- HfSnS2Te2 [P3m1]: HSE06+D3(BJ) DOS within ~0.2 eV of E_F 0.099 states/eV per atom, G_H 22.32 GPa, VRH-averaged elastic modulus E 56.49 GPa, elastic constant C11 99.34 GPa, elastic constant C12 35.62 GPa, elastic constant C13 21.26 GPa
- GaSiO3 [P-31m]: PET-OMat-S (machine-learned potential) wavenumber of the lowest-lying optical phonon at the Brillouin zone centre (negative if imaginary) 177.2 cm-1, directionally averaged lattice thermal conductivity κ_L at room temperature 35.58 W/(m K), κ_lat ⊥ c at room temperature 41.02 W/(m K), lattice thermal conductivity parallel to c (300 K) 24.71 W/(m K), lattice thermal conductivity (κ_xx + κ_yy + κ_zz)/3 at room temperature with one isotope per element 36.05 W/(m K)
- Sn2NbS3Se3 [P3m1], external pressure of 2 GPa: HSE06+D3(BJ) calculated electronic band gap 0.00 eV
- MoPd4 [I4/m], +3% equibiaxial strain in (001), other strain components zero: LDA DOS within ~0.2 eV of E_F 0.832 states/eV per atom, ΔE vs. the undeformed cell 38.76 meV atom⁻¹, avg. in-plane stress (+ = tension) 13.50 GPa
- Si2Ge3C [Imm2], ε_biax = -0.5% in the (001) plane: GGA-PBEsol (remark: without LO-TO splitting) highest optical phonon frequency at Γ 648 cm-1
- CaSnO3 [R-3], -3% uniaxial strain along [11-20]: vdW-DF-cx calculated E_g^dir 3.504 eV
- KMgP [P4/nmm]: WC calculated electronic band gap 1.69 eV
- ScRuCoIn [F-43m]: LDA mean atomic volume 14.9 Å³/atom
- TiPdIn [Cmcm], on the lattice of HfPdIn: HISS calculated electronic band gap 0.00 eV
- RbMgZnBO3Br2 [R3], on the lattice of KMgZnBO3Br2: HSE06 mean nearest-neighbour distance 1.956 Å, mean distance between the rubidium site and the 6 closest atoms 3.347 Å
- CaTlSbBr6 [P312]: r²SCAN mean atomic volume 37.4 Å³/atom
- PdTe2Se3 [Pm]: PET-OMAD-S (machine-learned potential) Debye temperature from elastic constants 194.2 K
- dimanganese arsenide [P4/nmm], +2% strain applied along the [100] axis: PET-OMat-S (machine-learned potential) wavenumber of the lowest-lying optical phonon at the Brillouin zone centre (negative if imaginary) 58.09 cm-1
- CaInGe [P63/mmc]: GGA-PBEsol DOS within ~0.2 eV of E_F 0.441 states/eV per atom, directionally averaged bare plasma frequency 4.983 eV, ab-plane unscreened plasma frequency 5.045 eV, unscreened plasma frequency along c 4.858 eV, ⟨ρλ⟩ (orientational average) 16.78 10⁻¹⁶ Ω m², basal-plane resistivity scaling figure of merit (ρ_0λ) 16.87 10⁻¹⁶ Ω m²
- In4BiP3 [P-43m]: r²SCAN bulk modulus K 57 GPa
- Zr2Zn3Ge [Pmm2]: GGA-PBEsol (remark: without LO-TO splitting) highest optical phonon frequency at Γ 275 cm-1
- WSTe [R3m], -1.5% equibiaxial strain in (0001), other strain components zero: rev-vdW-DF2 ΔE vs. the undeformed cell 7.218 meV atom⁻¹, avg. in-plane stress (+ = tension) -3.506 GPa
- WTiSe3Te [P3m1]: rVV10 wavenumber of the lowest-lying optical phonon at the Brillouin zone centre (negative if imaginary) 13.04 cm-1
- silver aluminium sulfide [P3m1], ε_biax = +1% in the (10-10) plane: r²SCAN ΔE vs. the undeformed cell 1.935 meV atom⁻¹, avg. in-plane stress (+ = tension) 1.693 GPa
- SrCaNI [P-3m1], ε_biax = -1.5% in the (0001) plane: AM05 mean atomic volume 23.9 Å³/atom
- Sc3InN4 [Cmmm], +3% biaxial strain in the (001) plane: HSE06 calculated electronic band gap 1.73 eV
- Au2ZnSiTe4 [I-42m]: HSE06 calculated E_g^dir 0.287 eV
- nickel tungstate [P2/c], ε_biax = -1% in the (001) plane: HSE06 (remark: not the ground state) highest spin magnetic moment among all atomic sites 1.752 Bohr magnetons, ΔE vs. the undeformed cell 2.098 meV atom⁻¹, avg. in-plane stress (+ = tension) -3.114 GPa [experimental value: NiWO4 (P2/c): ordered moment 2.25 μB (for Ni, by neutron diffraction, on a single crystal)]
- YVS4 [I41/amd]: GGA-PBEsol wavenumber of the lowest-lying optical phonon at the Brillouin zone centre (negative if imaginary) -47.17 cm-1
- MnCo2Al [Fm-3m], ε_biax = -1.2% in the (111) plane: r²SCAN+rVV10 magnetic moment per atom 1.02 μ_B/atom [experimental value: unstrained MnCo2Al (Fm-3m): saturation moment per atom 1.01 μB (bulk)]
- Ti3ZnAlIn [I4/mmm]: GGA-PBEsol mean atomic volume 16.3 Å³/atom
- Mg2HgO3 [R-3m]: LDA mean atomic volume 11.6 Å³/atom
- LaAu2Al [R-3m]: GGA-PBEsol elastic constant C13 77.48 GPa, elastic constant C33 98.37 GPa, elastic constant C44 26.30 GPa, ν_H 0.366, speed of sound (longitudinal, polycrystalline) 3.502 km s⁻¹, polycrystalline transverse sound velocity 1.612 km s⁻¹
- LaRuCo2 [C2/m]: GGA-PBEsol (remark: doubtful: it relaxed to a cell whose proportions differ from the given one's by over 8%) mean atomic volume 18.1 Å³/atom
- ScGaTe3 [Cmc21]: SOGGA11 (remark: doubtful: it includes the strain energy of another functional's geometry) formation enthalpy -0.80 eV per atom
- ordered Mg0.2Hg0.8S0.2Te0.8 [I-4m2], external pressure of 6 GPa: r²SCAN lattice parameter along the a axis 4.439 Å, lattice constant c 30.10 Å, ρ 7.666 g/cc, mean nearest-neighbour distance 2.657 Å, shortest Hg nearest-neighbour distance 2.536 Å, longest Hg bond length in the first coordination shell 2.746 Å
- BeZn3S4 [I-42m]: r²SCAN average electron effective mass 0.24 m₀